{"compound": "trigonal LiNbO3", "system": "(11-20) plane strained biaxially by -3%", "method": "PBEsol", "cell volume per atom [Å^3/atom]": 10.1, "expt.": "unstrained LiNbO3 (R3c): volume = 10.62 Å³/atom (diffraction)"}
{"compound": "Bi4Sb2Te9", "system": "2D slab, under an in-plane biaxial strain of -0.5%", "method": "PBE+D3", "remark": "doubtful", "electron affinity χ [eV]": 4.23}
{"compound": "NaLaMn2O6", "space_group": "P4/mmm", "system": "+0.8% uniaxial strain along [110]", "method": "PBEsol", "remark": "not the ground state", "unit-cell parameter a [Å]": 3.757, "c-axis length [Å]": 7.577, "ρ [g/cc]": 5.711, "mean distance to the closest neighbouring atom [Å]": 2.019, "shortest La–neighbor distance in the first coordination shell [Å]": 2.583, "maximum distance from La to its first-shell neighbors [Å]": 2.670}
{"compound": "hexagonal Mg2In2O5", "space_group": "P6_3/mmc", "system": "(11-20) plane strained biaxially by -2%", "method": "PBE", "cell volume per atom [Å^3/atom]": 13.1}
{"compound": "rhombohedral InAl3O6", "space_group": "R3", "method": "PBE0@PBE", "computed smallest direct gap [eV]": 6.296}
{"compound": "rhombohedral Cd4ZnTe5", "space_group": "R3m", "method": "PBEsol", "Debye temperature (elastic) [K]": 172.8}
{"compound": "monoclinic AlTaO4", "space_group": "C2/c", "method": "PBEsol", "ρ [g/cc]": 7.991, "mean distance to the closest neighbouring atom [Å]": 1.847, "unit-cell parameter a [Å]": 6.358, "lattice constant b [Å]": 10.01, "c-axis length [Å]": 4.712, "conventional unit-cell parameter β [deg]": 131.1, "expt.": "AlTaO4 (alumotantite, Pbcn): density = 7.47 g/cm³"}
{"compound": "2H-SiC", "space_group": "P63mc", "system": "+2.4% biaxial strain in the (10-10) plane", "method": "RPBE", "reciprocal of the direction-averaged inverse hole effective mass [m₀]": 0.617, "energy relative to the unstrained structure [meV per atom]": 19.01, "mean in-plane normal stress in the tension-positive convention [GPa]": 11.47, "expt.": "unstrained SiC (alpha, wurtzite, P63mc): hole mass = 1 m_e (300 K)"}